DFT results

[r2SCAN meta-GGA] Al3AuSr3Si2 (space group No. 189): DOS at E_F with SOC = 0.14 per eV per atom
[r2SCAN+rVV10] DyBa2TlS5 (space group No. 36): density-of-states mass of conduction electrons = 0.27 mₑ, effective density of states in the conduction band at 300 K = 3.6e+18 cm^-3, CB1–CB2 separation = 1.01 eV, effective mass of a hole (m*_h) = 2.4 mₑ, m*_DOS,h = 3.1 mₑ, hole effective density of states (Nv) at 300 K = 1.3e+20 cm^-3
[r2SCAN meta-GGA] Ga3Ni4Mg (space group No. 166) (remark: metallic, and in good metals electrons carry most of the heat): Pugh's ratio B/G = 2.64, longitudinal speed of sound = 5.31 km/s, transverse acoustic velocity = 2.66 km/s, mean acoustic wave velocity = 2.99 km/s, Debye temp. = 386 K, κ_min = 1.1 W m⁻¹ K⁻¹
[r2SCAN meta-GGA] SnNiCu2 (space group No. 59): formation energy per atom = -0.02 eV atom⁻¹ [measured: SnNiCu2 (alloy, Fm-3m): formation enthalpy = -56.39 kJ/mol (298 K, tin solution drop calorimetry)]
[r2SCAN meta-GGA] VO5P (space group No. 14): hole eff. mass (8° from bc-plane normal) = 2.3 mₑ, b-axis hole effective mass = 3.1 mₑ, m_h at 8° to [001] = 4.9 mₑ
[r2SCAN+rVV10] PuCe3K3S8 (space group No. 166) (remark: One compound that might be among its lowest competing phases, CePu2S5 (structure by analogy, space group Pna2_1, with 32 atoms in its primitive cell), went uncalculated, so the energy above the hull may be too low): energy above hull (E_hull) = 17 meV/atom
[r2SCAN meta-GGA] Pt3In2Ge (space group Cmcm): Im ε_inter at ħω = 3 eV = 9.9, Im ε_inter at ħω = 5 eV = 8.6
[r2SCAN meta-GGA] Pt5TiAs (space group No. 123): Ti 3d orbital occupancy per atom = 2.7, mean energy of the filled titanium 3d states measured from the Fermi level = -3.60 eV, Pt 5d orbital occupancy per atom = 8.9, mean energy of the filled platinum 5d states measured from the Fermi level = -4.17 eV, As 4s orbital occupancy per atom = 1.7, mean energy of the filled arsenic 4s states measured from the Fermi level = -12.78 eV
[r2SCAN meta-GGA] EuVP2O8 (space group No. 12), recoil-free γ-ray resonance absorption by europium-151: Eu isomer shift δ (vs. EuF3) = -6.7 mm/s
[r2SCAN+rVV10] Sc5In2Bi2 (space group Cmce): DOS at E_F with SOC = 0.53 per eV per atom
[r2SCAN meta-GGA] Pt4Pd3Ru (space group No. 139): Ru 4d orbital occupancy per atom = 7.0, mean energy of the filled ruthenium 4d states measured from the Fermi level = -3.15 eV, Pd 4d orbital occupancy per atom = 9.2, mean energy of the filled palladium 4d states measured from the Fermi level = -2.87 eV, Pt 5d orbital occupancy per atom = 8.9, mean energy of the filled platinum 5d states measured from the Fermi level = -3.36 eV
[r2SCAN meta-GGA] Y4Co (space group Fdd2): Drude plasma frequency = 1.68 eV, rms band velocity at the Fermi level = 1.82 ×10⁵ m/s, ρ·λ = 36.1 ×10⁻¹⁶ Ω m², minimum unscreened plasma frequency = 1.39 eV, maximum plasma frequency = 2.07 eV, ρλ product along the best axis = 27.0 ×10⁻¹⁶ Ω m²
[r2SCAN meta-GGA] Pt2ZrScCa (space group No. 119): Fermi-level DOS projected onto Ca 3d orbitals (per eV per Ca atom) = 0.44, Fermi-level DOS projected onto Sc 3d orbitals (per eV per Sc atom) = 0.78, Fermi-level DOS projected onto Zr 4d orbitals (per eV per Zr atom) = 1.34, Fermi-level DOS projected onto Pt 5d orbitals (per eV per Pt atom) = 0.13
[r2SCAN meta-GGA] GaPd6Mg (space group No. 65): elastic tensor component C44 = 48.0 GPa, elastic tensor component C55 = 84.0 GPa, elastic tensor component C66 = 76.8 GPa
[r2SCAN+U] Mn2OF3 (space group No. 62): minimum Mn–O interatomic distance = 1.88 Å, minimum Mn–F interatomic distance = 2.04 Å
[r2SCAN meta-GGA] RhY6P2S3 (space group No. 12) (remark: metallic, and in good metals electrons carry most of the heat): Pugh's ratio B/G = 1.67, longitudinal speed of sound = 5.67 km/s, transverse acoustic velocity = 3.27 km/s, mean acoustic wave velocity = 3.63 km/s, Debye temp. = 384 K, κ_min = 0.86 W m⁻¹ K⁻¹